First-principles data

SrMgSn [Pnma, No. 62], (100) slab, 12.1 Å film; GGA-PBEsol; work function 4.2 eV
Mg<sub>6</sub>Ga<sub>5</sub>N [R-3c, No. 167]; SOGGA; density of states within about 0.4 eV of the Fermi level 0.279 states/eV per atom
Ag<sub>3</sub>PTe<sub>4</sub> [Pmn2<sub>1</sub>, No. 31]; HSE; volume 31 Å³/atom
Sc<sub>2</sub>Rh<sub>4</sub>ZnAgB [I4mm, No. 107]; BEEF-vdW; volume 15 Å³/atom
Cd<sub>2</sub>P<sub>3</sub>I [C2/c, No. 15]; optB86b-vdW; calculated smallest direct gap 1.503 eV [experiment: Cd2P3I (Cc): band gap 1.83 eV]
In<sub>8</sub>P<sub>4</sub>As<sub>3</sub>Sb [P3m1, No. 156], S-for-As substitution (site 3 of 3), 1 in 9; mBEEF; calculated gap between filled and empty levels 0.000 eV
Mo6IrPt [Pm-3], neutral Ir vacancy, 32-atom cell; GGA-PBEsol; density of states within about 0.4 eV of the Fermi level 0.984 states/eV per atom
Sc<sub>3</sub>Co<sub>2</sub>Pd [P4/mmm, No. 123], (110) slab, 4.4 Å film; GGA-PBEsol; work function 3.4 eV
rutile magnesium fluoride, O-for-F substitution, 6.25% O; HSE; calculated widest gap near the Fermi level 4.389 eV; calculated gap between filled and empty levels 4.389 eV; net spin moment of the cell 1 μB; largest spin moment on one atom 0.810 μB [experiment: undoped MgF2 (P42/mnm): band gap 12.4 eV (reflectance)]
TiV<sub>5</sub>Sn<sub>2</sub> [P-4m2, No. 115], Al-for-Sn substitution, 1 in 8; LDA (remark: doubtful: it includes the strain energy of another functional's geometry); substitution energy 0.0 eV
Ti<sub>2</sub>GaGe<sub>3</sub>, (010) surface slab, about 11 Å thick (on the ordered crystal's own axes), with Hf for the outermost Ti; SCAN+rVV10; density of states within about 0.2 eV of the Fermi level 0.560 states/eV per atom
RhNiSi2 [P4mm], Co substituting for Ni, 1 in 8; r²SCAN; lattice constant a 3.169 Å; lattice constant c 4.928 Å; mean distance from the doped site to its 10 nearest neighbours 2.554 Å; change in volume per atom -0.125 %
CaIrSn [P-62m, No. 189]; GGA-PBEsol; calculated band gap 0.0 eV
Mg<sub>2</sub>MnGaN<sub>4</sub> [Pmn2<sub>1</sub>, No. 31], (110) slab, 8.5 Å film; WC; electron affinity 3.0 eV
Pb<sub>2</sub>RuBiO<sub>6</sub>, (001) surface slab, about 8 Å thick (on the ordered crystal's own axes); GGA-PBEsol (remark: not the ground state); work function 4.2 eV
CuGePS [R3m, No. 160]; GGA-PBEsol; formation energy -0.3 eV/atom
BaGa5, (10-10) film, about 8 Å thick, with Pt for the outermost Ga; r²SCAN; work function 3.2 eV
Li<sub>2</sub>InGaS<sub>4</sub> [I-4, No. 82], Ge-for-In substitution, 1 in 4; r2SCAN+D3(BJ)-ATM; substitution energy 2.1 eV
potassium hexabromotellurate [P2<sub>1</sub>/c, No. 14], Cl-for-Br substitution (site 1 of 3), 8.33% Cl; evGW0@r2SCAN; calculated widest gap near the Fermi level 4.316 eV; calculated gap between filled and empty levels 4.316 eV [experiment: undoped K2TeBr6 (P21/c): optical gap 2.17 eV (optical)]
MgCu<sub>4</sub>P<sub>2</sub> [P4<sub>2</sub>/mnm, No. 136], (001) slab, 5.6 Å film; r²SCAN; surface energy 1.0 J/m2
V<sub>5</sub>Sn [Cmmm, No. 65]; r²SCAN; density of states within about 0.2 eV of the Fermi level 0.857 states/eV per atom
Hf4ZrSe10 [C2/m], neutral Se vacancy (site 1 of 3), 45-atom cell; HSE06+D3(BJ); calculated widest gap near the Fermi level 1.368 eV; calculated gap between filled and empty levels 0.000 eV
BaSnS<sub>3</sub> [Pnma, No. 62]; HSE; volume 25 Å³/atom
TaMo [P4/nmm], neutral Mo-on-Ta antisite (next to 5 Mo and 9 Ta), 32-atom cell, Ta-rich; r2SCAN+rVV10 (remark: doubtful: it includes the strain energy of another functional's geometry); formation energy 0.3 eV